- BaK2HfSe3S [P1]: r²SCAN static k value 10.2
- AgScSO5 [C2/c]: r²SCAN static k value 16.1
- KAgPtF6 (potassium silver platinum fluoride) [P312], keeping the RbAgPtF6 lattice: r²SCAN static k value 5.9
- Rb3LuCl6 (rubidium lutetium chloride) [R-3]: GGA-PBEsol static k value 6.1
- rhombohedral LaGaO3 [R-3c]: LDA static k value 30.7; vs experimental value: LaGaO3 (Pnma): static permittivity = 27 (by microwave measurement, on a polycrystal)
- Sr6S5Se [C2/m]: r2SCAN+D3(BJ)-ATM static k value 10.3
- ordered Rb0.5K0.5LiSe [P4mm], +1.5% equibiaxial strain in (110): LDA static k value 8.5
- ordered Rb0.5K1.5Po [P-4m2]: GGA-PBEsol static k value 6.5
- CaPbSO6 [P312]: GGA-PBEsol static k value 15.7
- ordered KMg0.5Zn0.5F3 [Fm-3m]: GGA-PBEsol static k value 8.1
- CaPtAs2O8 [C2/m]: GGA-PBEsol static k value 15.1
- chalcopyrite MgSiP2, uniaxially strained by +1% along [110]: r²SCAN static k value 10.2
- beta-CuCNS [P6_3mc], under +1.8% shear between [0001] and [1-100]: r²SCAN static k value 5.3
- ScKSe2 (scandium potassium selenide) [R3m]: GGA-PBEsol static k value 14.0
- ordered Cd0.5Mg0.5S0.5Se0.5 [R3m], +1.5% equibiaxial strain in (0001): r²SCAN static k value 8.1
- Mg3V2O8 (magnesium vanadium oxide) [Cmce]: r²SCAN static k value 9.0; vs experimental value: static permittivity = 9.4 (ceramic, microwave frequency)